DFT results

According to the study of a defect (r2SCAN+rVV10, against HSE06's band edges), Rb on Ba's site in BaMgBiF (P4/nmm) has a ΔE<sub>f</sub> of the defect at midgap under optimal growth conditions for its formation of 0.56 eV.

At the a Pourbaix diagram (r2SCAN, with tabulated energies of ions and oxides) level, cubic Al<sub>2</sub>Nb<sub>3</sub>C (P4<sub>1</sub>32) (pH: 7) shows an aqueous decomposition free energy ΔG<sub>pbx</sub> at 1.23 V and pH 7 of 7.55 eV atom⁻¹, a fraction of non-O, non-H atoms dissolved or released as gas at pH 7 and 1.23 V of 17 % and a volume ratio of oxygen-containing solid products to the parent phase at pH 7 and 1.23 V of 2.1.

According to r2SCAN, tetragonal CuNi<sub>4</sub>La<sub>2</sub>Ge<sub>3</sub> (112) (P-4m2) has a H<sub>2</sub>O adsorption energy (r2SCAN) of -0.84 eV, a NH<sub>3</sub> adsorption energy (r2SCAN) of -0.91 eV and an adsorption energy of H<sub>2</sub>O relative to that of NH<sub>3</sub> at the r²SCAN level of 0.073 eV.

At the a learned potential, on slabs that it relaxed and DFT didn't level, triclinic Ba<sub>3</sub>Ge<sub>2</sub>B<sub>6</sub>O<sub>16</sub> (P-1) shows a ⟨γ⟩_Wulff (MLIP-relaxed slabs, not DFT-relaxed) of 0.85 J m-2, a fractional contribution of the dominant facet family to the Wulff surface area, using MLFF-relaxed rather than DFT-relaxed slabs of 26 %, a flatness of the equilibrium crystal shape from slabs relaxed with a machine-learning potential rather than DFT of 1.263, an equilibrium crystal shape (ECS) elongation from MLFF-relaxed slabs without DFT relaxation of 1.21 and a Wulff particle sphericity Ψ (surface slabs relaxed by a machine-learning force field, not DFT) of 0.89.